First-principles data

| formula | symmetry | method | volume [Å³/atom] | observed |
|---|---|---|---|---|
| TiVO$_{4}$(NO$_{3}$) | P2$_{1}$/m, #11 | r²SCAN+rVV10 | 13.3 | - |
| cubic perovskite CaNiH$_{3}$ | - | r2SCAN | 8.6 | volume = 8.96 Å³/atom (diffraction) |